DFT results

We ran TM on Mo2RuAl [P4mm, #99] (at the lattice parameters of Mo2RuCu) and found that its N(E) within ~0.2 eV of EF is 0.758 states/eV per atom and its ⟨vF⟩ is 3.312 10⁵ m/s.

We ran LAK on TiV2Ru [F-43m, #216] and found that its N(E) within ~0.2 eV of EF is 1.249 states/eV per atom and its ⟨vF⟩ is 3.400 10⁵ m/s.

When V2Al3 [C2/m] (-1% uniaxial strain along [001]) is calculated with DFT (LDA), the N(E) within ~0.2 eV of EF is 0.413 states/eV per atom.

When Ta7Pt [I4/mmm] (-1% uniaxial strain along [100]) is calculated with WC, the N(E) within ~0.2 eV of EF is 0.707 states/eV per atom.

When Sc4InSiC2 [P-6m2] is calculated with r2SCAN+SOC, the N(E) within ~0.2 eV of EF is 0.369 states/eV per atom.

When Zr4RuCu [Cmmm, #65] (+1% (100) biaxial strain, out-of-plane dimension fixed) is calculated with hybrid DFT (HSE06), the N(E) within ~0.2 eV of EF is 0.519 states/eV per atom, the ΔE vs. the undeformed cell is 3.581 meV per atom and the average in-plane stress (tensile positive) is 2.871 GPa.

We ran optB88-vdW on NbVWSi6 [Fmm2] and found that its N(E) within ~0.2 eV of EF is 0.322 states/eV per atom.

We ran DFT (LDA) on Pd2InHf [P4/mmm, #123] (at the lattice parameters of Pd2InAl) and found that its N(E) within ~0.2 eV of EF is 0.680 states/eV per atom and its ⟨vF⟩ is 4.555 10⁵ m/s.

We ran DFT (LDA) on FeB [Cmcm, #63] (sheared by +6.75% between the [100] and [001] axes) and found that its N(E) within ~0.2 eV of EF is 0.819 states/eV per atom, its ⟨vF⟩ is 2.697 10⁵ m/s, its spin polarization near EF is -46.26 %, its maximum local spin moment is 1.389 μ_B, its ΔE vs. the undeformed cell is 25.76 meV per atom and its stress in shear is 16.10 GPa. In experiments on unstrained FeB (Pnma), the ordered moment is 1.1 μB (for Fe, 4 K, magnetisation).

We ran DFT (PBEsol) on NiAs-type SnCu (ε_biax = -2.4% in the (10-10) plane) and found that its N(E) within ~0.2 eV of EF is 0.319 states/eV per atom, its ⟨vF⟩ is 11.61 10⁵ m/s and its average in-plane stress (tensile positive) is -3.270 GPa.

We ran DFT (r2SCAN) on Mo3N [R-3c, #167] and found that its N(E) within ~0.2 eV of EF is 0.674 states/eV per atom.

We ran DFT (LDA) on Ni2ZnSb [Fm-3m, #225] and found that its N(E) within ~0.2 eV of EF is 0.333 states/eV per atom and its ⟨vF⟩ is 7.336 10⁵ m/s.

When SrCu3Si2 [P6/mmm, #191] (at the lattice parameters of SrPt3Si2) is calculated with vdW-DF2, the N(E) within ~0.2 eV of EF is 0.521 states/eV per atom.

We ran SCAN on TiNbMo6 [P4/mmm, #123] and found that its N(E) within ~0.2 eV of EF is 0.582 states/eV per atom.

When CaGe [Cmcm, #63] (at the lattice parameters of CaSn) is calculated with DFT (PBEsol), the N(E) within ~0.2 eV of EF is 0.450 states/eV per atom and the ⟨vF⟩ is 4.757 10⁵ m/s.

When TaSi2C3 [P3m1, #156] is calculated with rev-vdW-DF2+SOC, the N(E) within ~0.2 eV of EF is 0.401 states/eV per atom.

When TaNbCN [Pmn2_1, #31] is calculated with optB88-vdW, the N(E) within ~0.2 eV of EF is 0.366 states/eV per atom.

When MgHg4O5 [I4/m, #87] (at the lattice parameters of MgCd4O5) is calculated with N12, the N(E) within ~0.2 eV of EF is 0.245 states/eV per atom.

We ran r2SCAN+D3(BJ) on SrGa2Ge2 [P-3m1, #164] and found that its N(E) within ~0.2 eV of EF is 0.151 states/eV per atom.

We ran DFT (r2SCAN) on GaGe [P4/nmm, #129] and found that its N(E) within ~0.2 eV of EF is 0.419 states/eV per atom.

When Ag2Al3 [I4/mmm, #139] is calculated with hybrid DFT (HSE06), the N(E) within ~0.2 eV of EF is 0.223 states/eV per atom.

When MgRuCoSi [F-43m, #216] (at the lattice parameters of MgRuRhSi) is calculated with DFT (PBEsol), the N(E) within ~0.2 eV of EF is 0.655 states/eV per atom, the ⟨vF⟩ is 3.985 10⁵ m/s, the maximum local spin moment is 0.000 μ_B, the Drude plasma energy ħω_p averaged over directions is 5.248 eV and the directionally averaged resistivity–mean free path product is 10.43 10⁻¹⁶ Ω m².

When OsO2 [P42/mnm] (+1.8% shear strain between [110] and [001]) is calculated with r2SCAN+SOC, the N(E) within ~0.2 eV of EF is 0.390 states/eV per atom, the ΔE vs. the undeformed cell is 1.201 meV per atom and the stress in shear is 2.000 GPa.

When CaLiSn [I4/mmm, #139] is calculated with hybrid DFT (HSE06), the N(E) within ~0.2 eV of EF is 0.365 states/eV per atom, the G_VRH is 21.44 GPa, the E_Hill is 53.03 GPa, the c11 is 69.32 GPa, the c12 is 14.25 GPa and the c13 is 15.30 GPa.